Simulation summary

[Stillinger-Weber (force field)] HgZnSTe (space group R3m): shear modulus (Hill average) = 23.38 GPa, Young's modulus (Hill average) = 63.03 GPa, elastic constant C11 = 106.2 GPa, elastic constant C12 = 56.64 GPa, elastic constant C13 = 48.84 GPa, elastic constant C33 = 102.2 GPa
[optB86b-vdW] SnGeSTe (space group Pm), +1% biaxial strain in the (100) plane, other dimensions held: energy relative to the unstrained cell = 1.519 meV/atom, mean in-plane stress, positive in tension = 0.876 GPa
[GGA-PBEsol] ScInN2 (space group R-3m), -1.5% biaxial strain in the (0001) plane: calculated band gap = 0.86 eV
[r²SCAN] ordered GaP₀.₆As₀.₄ (space group Imm2), keeping the In₅P₃As₂ lattice: mean distance to the nearest neighbour = 2.559 Å, mean distance from the Ga site to its 4 nearest neighbours = 2.593 Å
[HSEsol] AlIn₂Sb₃ (space group Cmc2₁): calculated smallest direct gap = 0.803 eV
[GGA-PBEsol] Au2AgSn2 (space group P3m1): density of states within about 0.2 eV of the Fermi level = 0.360 states/eV per atom, Drude plasma energy (mean over directions) = 6.432 eV, Drude plasma energy (in the basal plane) = 6.851 eV, Drude plasma energy (along c) = 5.498 eV, resistivity times mean free path, ρλ (mean over directions) = 12.61 10⁻¹⁶ Ω m², resistivity times mean free path, ρλ (in the basal plane) = 11.29 10⁻¹⁶ Ω m²
[rMS-RPBEl] ZnPt₃CaSr (space group R3m), P = 20 GPa: volume = 16.8 Å³ per atom
[r²SCAN] NiAs-type titanium monosulfide: volume = 14.8 Å³ per atom [experiment: volume = 15.18 Å³/atom (diffraction)]
[GGA-PBEsol] Zn2STe (space group R3m) (remark: without LO-TO splitting): highest zone-center phonon frequency = 298 cm⁻¹
[LDA] Nb₂HfSe₅Te (space group Cm) (remark: doubtful: it includes the strain energy of another functional's geometry): formation energy = -0.94 eV per atom
[HSE] ordered ZrSi₀.₇₅Ge₁.₂₅ (space group Cm): calculated band gap = 0.00 eV
[GGA-PBEsol] CsGeAs (space group P3m1) (remark: without LO-TO splitting): highest zone-center phonon frequency = 237 cm⁻¹
[HSE] Rb2HgF6 (space group Fm-3m) (remark: doubtful: the run may have ended in a false, metastable or unconverged electronic or spin state; without LO-TO splitting): highest zone-center phonon frequency = 472 cm⁻¹
[HSE] ThSrBr₆ (space group R3̄): calculated band gap = 5.53 eV
[HSE] SiGe (space group P4322), +2.4% uniaxial strain along [001], other dimensions held: calculated smallest direct gap = 1.030 eV
[PET-MAD-S 1.6 (machine-learned potential)] InGa₂B₂Bi₅ (space group R3m): shear modulus (Hill average) = 25.23 GPa, Young's modulus (Hill average) = 63.99 GPa, elastic constant C11 = 74.18 GPa, elastic constant C12 = 25.38 GPa, elastic constant C13 = 29.37 GPa, elastic constant C33 = 102.5 GPa
[LDA] ordered Cd₀.₂₅Zn₀.₇₅Se₀.₂₅S₀.₅Te₀.₂₅ (space group Cm) (remark: doubtful: the gap is so narrow that the bands may be crossed or inverted): calculated band gap = 0.13 eV
[vdW-DF3-opt1] α-AuTi: density of states within about 0.2 eV of the Fermi level = 0.525 states/eV per atom, mean Fermi velocity = 4.252 10⁵ m/s
[r2SCAN+SOC] In2Al3P3As2 (space group R3m) (remark: doubtful: it includes the strain energy of another functional's geometry): formation energy = -0.54 eV per atom
[r²SCAN] CsRb3Cl8 (space group Cm), on the lattice of CsRb3Br8 (remark: without LO-TO splitting): highest zone-center phonon frequency = 321 cm⁻¹
[GAM] Al2SnTe (space group I-42d): elastic constant C33 = 59.01 GPa, elastic constant C44 = 27.46 GPa, Poisson's ratio (Hill average) = 0.241, longitudinal speed of sound in a polycrystal = 4.145 km/s, transverse speed of sound in a polycrystal = 2.420 km/s, elastic Debye temperature = 250.6 K
[GGA-PBEsol] indium monosulfide (InS) (space group Pnnm), (100) plane strained biaxially by -0.5%: energy relative to the unstrained cell = 0.221 meV/atom, mean in-plane stress, positive in tension = -0.305 GPa
[GGA-PBEsol] SnPt₂TiCa (space group I4̄m2): elastic constant C33 = 203.3 GPa, elastic constant C44 = 24.78 GPa, Poisson's ratio (Hill average) = 0.392, longitudinal speed of sound in a polycrystal = 3.997 km/s, transverse speed of sound in a polycrystal = 1.686 km/s, elastic Debye temperature = 208.1 K
[GGA-PBEsol] ScLaGe₂O₇ (space group C2): mean electron effective mass = 0.49 electron masses
[GGA-PBEsol] Mo₂B₃ (space group Imm2): formation energy = -0.44 eV per atom
[r²SCAN] MgHg2Te3 (space group Imm2), at 6 GPa (remark: without LO-TO splitting): highest zone-center phonon frequency = 306 cm⁻¹
[GGA-PBEsol] ordered In₀.₅Ga₀.₂₅Al₀.₂₅Sb₀.₇₅P₀.₂₅ (space group P1) (remark: doubtful: the gap is so narrow that the bands may be inverted): hole mass (harmonic mean over directions) = 0.056 m_e
[GGA-PBEsol] magnesium polonide (MgPo) (space group F4̄3m): birefringence (extraordinary less ordinary index) = 0.000
[GGA-PBEsol] PtMn₂Mo (space group P4/mmm): calculated band gap = 0.00 eV
[GGA-PBEsol] ZnPdLaCa (space group F4̄3m): density of states within about 0.2 eV of the Fermi level = 0.694 states/eV per atom, mean Fermi velocity = 4.631 10⁵ m/s, shear modulus (Hill average) = 22.30 GPa, Young's modulus (Hill average) = 59.41 GPa, elastic constant C11 = 83.07 GPa, elastic constant C12 = 46.82 GPa
[GGA-PBEsol] ordered Mg₀.₅Cd₀.₅S₀.₂₅Te₀.₇₅ (space group Cm), P = 1 GPa: lowest optical phonon at the zone centre (negative if imaginary) = 30.06 cm⁻¹
[PET-OMat-S (machine-learned potential)] BaMgZnSe3 (space group Cmcm): shear modulus (Hill average) = 16.46 GPa, Young's modulus (Hill average) = 42.97 GPa, highest zone-centre vibration of the computed cell = 249.1 cm⁻¹, Poisson's ratio (Hill average) = 0.305, longitudinal speed of sound in a polycrystal = 3.445 km/s, transverse speed of sound in a polycrystal = 1.823 km/s